{"compound": "orthorhombic CSi10Sn", "space_group": "C222", "method": "GGA-PBEsol", "volume [Å³ per atom]": 18.8}
{"compound": "B2 cesium iodide (110) surface", "system": "16.5 Å thin film", "observed": "bulk CsI (Pm-3m): band gap = 6.2 eV", "method": "GGA-PBE", "calculated band gap [eV]": 3.34}
{"compound": "titanium trisulfide", "system": "neutral Vac_S defect (3-fold site) in a sheet, 32-atom host supercell", "method": "r²SCAN", "height between the outermost atoms [Å]": 5.675, "largest shift of a host atom [Å]": 0.985}
{"compound": "tetragonal GeO2Sn", "space_group": "P4/nmm", "system": "ε_biaxial = -0.75%, strain plane (001)", "method": "rev-vdW-DF2", "calculated widest gap near the Fermi level [eV]": 0.820, "calculated gap between filled and empty levels [eV]": 0.820}
{"compound": "orthorhombic TaW (100) surface", "space_group": "Cmmm", "system": "6.4 Å thin film", "method": "GGA-PBEsol", "density of states within about 0.2 eV of the Fermi level [states/eV per atom]": 1.572}
{"compound": "Si2CGe", "space_group": "Pmn21", "system": "(100) surface, 5.0 Å film", "method": "r²SCAN", "remark": "doubtful: it includes the strain energy of another functional's geometry", "surface energy [J/m²]": 1.42}
{"compound": "orthorhombic AlIn2N3 (100) surface", "space_group": "Cmc21", "system": "15.4 Å thin film", "method": "GGA-PBE", "calculated band gap [eV]": 0.77}
{"compound": "cubic cesium hexachloroiridate", "space_group": "Fm-3m", "method": "GGA-PBEsol", "magnetic moment [μB per atom]": 0.11}
{"compound": "orthorhombic platinum silicide", "space_group": "Pnma", "system": "neutral Vac_Si defect, 32-atom supercell, Si-rich conditions", "method": "PET-OMAD-S (machine-learned potential)", "formation energy [eV]": 1.20}
{"compound": "rutile titania", "space_group": "P42/mnm", "system": "P_O defect, 1 in every 16 substituted", "observed": "undoped TiO2 (rutile, P42/mnm): band gap = 3.1 eV", "method": "HSE06", "remark": "doubtful", "calculated widest gap near the Fermi level [eV]": 1.643}
{"compound": "RuB2", "space_group": "Pmmn", "system": "(100) surface, 4.3 Å film", "method": "GGA-PBEsol", "mean distance to the nearest neighbour [Å]": 1.861, "distance between the film's outermost nuclei [Å]": 2.685, "shortest distance between two atoms [Å]": 1.707}
{"compound": "Ca3BN3", "space_group": "P4/mmm", "system": "(110) surface, 12.6 Å film", "method": "GGA-PBE", "ionization energy [eV]": 2.77}
{"compound": "monoclinic titanium orthosilicate (100) surface", "space_group": "C2/m", "system": "8.9 Å thin film", "method": "GGA-PBEsol", "electron affinity [eV]": 4.36}
{"compound": "FePtNi2", "space_group": "P-6m2", "system": "(11-20) surface, 6.6 Å film", "method": "SevenNet-l3i5 (machine-learned potential)", "surface energy [J/m²]": 1.99}
{"compound": "beta-AlGaO3 (100) surface", "space_group": "C2/m", "system": "17.9 Å thin film", "method": "PET-OMat-S (machine-learned potential)", "surface energy [J/m²]": 0.41}
{"compound": "NiClBr", "space_group": "R3m", "system": "sheet, 1 layer", "method": "PBE+D3(BJ)", "remark": "doubtful", "ionization energy [eV]": 5.91}
{"compound": "Na3As-type sodium antimonide (10-11) surface", "system": "8.3 Å thin film", "observed": "Na3Sb (P63/mmc): ionisation energy = 3.1 eV (film, effective photoemission threshold of photocathode)", "method": "revTPSS", "ionization energy [eV]": 2.71}
{"compound": "Ga3AlN3P", "space_group": "Cm", "method": "GGA-PBEsol", "volume [Å³ per atom]": 13.1}
{"compound": "hexagonal AgCo (11-20) surface", "space_group": "P-6m2", "system": "4.1 Å thin film", "method": "GGA-PBE", "surface energy [J/m²]": 1.13}
{"compound": "monoclinic SSb4Se2Te3", "space_group": "Cm", "method": "rSCAN", "remark": "doubtful: it includes the strain energy of another functional's geometry", "energy of mixing from Sb4S3Te3 and Sb4Se3Te3 in the Cm structure [meV/atom]": 19.93}
{"compound": "cubic GePdY (110) surface", "space_group": "F-43m", "system": "9.1 Å thin film", "method": "PET-MAD-S 1.6 (machine-learned potential)", "surface energy [J/m²]": 1.20}
{"compound": "rhombohedral MoSTe", "space_group": "R3m", "system": "free-standing 2D crystal, 4L", "method": "r2SCAN+D3(BJ)", "cleavage energy [J/m²]": 0.69}
{"compound": "trigonal Ga2InScSe6", "space_group": "P-3m1", "system": "neutral Vac_Se defect (next to 1 Ga and 3 In), vs. pure elements, 40 atoms/cell", "method": "r²SCAN", "remark": "doubtful: it includes the strain energy of another functional's geometry", "formation energy [eV]": 1.19}
{"compound": "monoclinic AlIn4Sb5", "space_group": "Cm", "method": "GGA-PBEsol", "bulk modulus [GPa]": 44}